DFT results

A (112̄0) slab of Pt₂Al₃ (~8 Å thick, outermost Al replaced by Cu) was studied in r²SCAN, where its computed energy band gap equals 0.00 eV.
The (010) facet of MgPb₂SnSe₄ (C2/m) (slab thickness = 8.3 Å) was studied in HSE12, where its computed energy band gap equals 1.96 eV.
Within GGA-PBEsol, the (112̄0) facet of HfZrN₂ (P6̄m2) (slab thickness = 6.3 Å) is found to have a computed energy band gap of 0.00 eV.
Within PBEsol+D3(BJ)-ATM, the (101) facet of U₂N₂Te (I4/mmm) (slab thickness = 11.0 Å) is found to have a computed energy band gap of 0.00 eV.
The (112̄0) facet of UBi₂O₆ (P3̄m1) (slab thickness = 5.8 Å) was studied in HSE06, where its computed energy band gap equals 3.20 eV.
Within r²SCAN, the (112̄0) facet of HgZn₃S₄ (P3m1) (slab thickness = 9.6 Å) is found to have a computed energy band gap of 2.05 eV.
Within HSE06+D3, As₂Se₃ (Pnma) is found to have a computed energy band gap of 1.30 eV. As measured, As2Se3 (P21/c) has a band gap of 1.99 eV (single crystal, 10 K, electroabsorption).
Sr₃V₂O₈ (R3̄m) was studied in rSCAN, where its computed energy band gap equals 4.14 eV. In the lab, Sr3V2O8 (R-3m) shows a band gap of 3.45 eV (powder, 295 K, UV-visible diffuse reflectance).
Within PBEsol+DMFT, HoFe₂B₂ (I4/mmm) (remark: 4f levels left out) is found to have a computed energy band gap of 0.00 eV.
A (11-20) film of SrAl (about 9 Å thick, with Ga for the outermost Al) was studied in BEEF-vdW, where its computed energy band gap equals 0.00 eV.
The (010) surface of CaAg2ZnF8 (C2/m) (3.4 Å film) was studied in GGA-PBEsol, where its computed energy band gap equals 0.00 eV.
The (100) surface of InP (P42/mnm) (7.2 Å film) was studied in GGA-PBEsol, where its computed energy band gap equals 1.17 eV. Measurements on bulk InP (sphalerite, F-43m) find a band gap of 1.3 eV.
TiAlN₂ (R3̄m) was studied in HSE06, where its computed energy band gap equals 0.00 eV.
The (10-10) surface of BaY3Ru (P63/mmc) (20.2 Å film) was studied in HSE06, where its computed energy band gap equals 0.00 eV.
Within HSE06, the (110) facet of Sn₂GeSi (I4̄2d) (slab thickness 6.4 Å, H-passivated) is found to have a computed energy band gap of 1.81 eV.
TiV₅Mo₂ (I4/mmm) was studied in GGA-PBEsol, where its computed energy band gap equals 0.00 eV.